[PBEsol] Nb2CrMn3Ir6 [C2/m] (remark: doubtful): atomic volume = 13.7 Å3/atom
[PBEsol] CeZnGe [P63/mmc]: atomic volume = 20.7 Å3/atom
[PBEsol] Ba4Zn6TlGaSn8 [I-42m]: atomic volume = 25.7 Å3/atom
[PET-MAD-S 1.6+D3(BJ) (machine-learned potential)] Sc2InGaN4 [Ima2]: atomic volume = 13.8 Å3/atom
[PBEsol] MnFe2Al [F-43m] (remark: not the ground state): atomic volume = 11.8 Å3/atom
[BEEF-vdW] Pd6InGe [Fmmm]: atomic volume = 16.3 Å3/atom
[HSE06] Nb5W2 [R-3m]: atomic volume = 17.2 Å3/atom
[rev-vdW-DF2] ZrPt2Se6 [C2/m], biaxially strained by -2.4% in the (001) plane: atomic volume = 22.1 Å3/atom
[PET-OMAD-S (machine-learned potential)] In4SbSe3 [I4/mmm], biaxially strained by -1% in the (001) plane: atomic volume = 24.7 Å3/atom
[PBEsol] Ca2MnO4 [I4/mmm] (remark: not the ground state): atomic volume = 11.4 Å3/atom
[SevenNet-l3i5 (machine-learned potential)] BaMn2Ge2 [I4/mmm], -2% biaxial strain in the (001) plane: atomic volume = 20.7 Å3/atom
[r²SCAN+D3(BJ)] C8H18N2O4 [C2/m], at a pressure of 4 GPa: atomic volume = 6.8 Å3/atom [measured: C8H18N2O4 (C2/m) at ambient pressure: volume = 8.38 Å³/atom (298 K, diffraction)]
[GAM] HfSi4C4Sn [Cm]: atomic volume = 13.5 Å3/atom
[r²SCAN] cubic PdSe2: atomic volume = 20.2 Å3/atom [measured: PdSe2 (Pbca): volume = 21.20 Å³/atom (diffraction)]
[r²SCAN] Cd4ScAlO7 [P63/mmc]: atomic volume = 13.9 Å3/atom
[HSE06+D3] HfSe3 [P2_1/m], under uniaxial strain of +1% in the [100] direction: atomic volume = 23.9 Å3/atom
[PET-OMat-S (machine-learned potential)] Ga2Ge2Te7 [C2/m]: atomic volume = 39.6 Å3/atom
[PBEsol] NpPt [Cmcm]: atomic volume = 21.3 Å3/atom
[rev-vdW-DF2] HfZr2TaSe8 [P2/m]: atomic volume = 24.1 Å3/atom
[PBEsol] Hg2SnSiP4 [C2]: atomic volume = 22.9 Å3/atom
[HSE06] PbSnMgTe3 [Imm2]: atomic volume = 31.1 Å3/atom
[MACE-MPA-0 (machine-learned potential)] Nb5C4N [R-3m], at a pressure of 5 GPa: atomic volume = 11.2 Å3/atom
[r²SCAN+SOC] Ru2AgCu3 [Amm2]: atomic volume = 13.4 Å3/atom
[rev-vdW-DF2] gray As [R-3m]: atomic volume = 22.0 Å3/atom [measured: volume = 21.30 Å³/atom (4 K, diffraction)]